- orthorhombic NaLiO<sub>8</sub>Cl<sub>2</sub> (Amm2, #38), biaxial ε<sub>∥</sub> = -1.2%, (100) plane: PBE energy difference ΔE with respect to the unstrained lattice 1.035 meV/atom, mean in-plane stress σ<sub>∥</sub> (positive = tensile) -0.568 GPa
- Ni4GeSi3 (R3): PBEsol heat of formation -0.41 eV per atom
- orthorhombic intermetallic La<sub>2</sub>Fe<sub>2</sub>Cd (Pbam, #55): PBE largest atomic spin magnetic moment 2.020 μB
- monoclinic CeBrCl<sub>2</sub> (Pm, #6): PBEsol D<sub>calc</sub> 4.578 g/cm^3, average nearest-neighbor distance 2.909 Å, lattice parameter a 7.482 Å, lattice parameter b 4.245 Å, lattice parameter c 7.578 Å, interaxial angle β in the conventional cell 118.7 deg
- CrPSe4, sheet: PBEsol largest atomic spin magnetic moment 2.799 μB
- trigonal SnGeSSe<sub>3</sub> (P3m1, #156): PBE+D3(BJ) heat of formation -0.28 eV per atom
- zinc blende Si<sub>0.5</sub>Ge<sub>0.5</sub>: r2SCAN volume 21.5 A^3/atom
- anatase TiO<sub>2</sub>: PET-OMat-S (machine-learned potential) (remark: without LO-TO splitting) ω<sub>max</sub>(Γ) 605 cm-1; vs experiment: highest zone-centre phonon = 639 cm⁻¹ (anatase, powder, Raman)
- trigonal niobium vanadium carbide NbVC (P3m1, #156): LDA heat of formation -0.46 eV per atom
- Mo4Se3S5 (Cm), -1.2% biaxial strain in the (100) plane: GFN1-xTB (tight binding) (remark: doubtful: it relaxed to a cell whose proportions differ from the given one's by over 8%) average electron effective mass 0.94 m_0
- TiTaO4 (Cmmm): PBEsol heat of formation -2.94 eV per atom
- monoclinic cadmium manganese telluride CdMnTe<sub>2</sub> (Cm, #8): PBEsol lattice parameter a 7.668 Å, lattice parameter b 4.505 Å, lattice parameter c 7.712 Å, D<sub>calc</sub> 5.581 g/cm^3, average nearest-neighbor distance 2.697 Å, interaxial angle β in the conventional cell 109.3 deg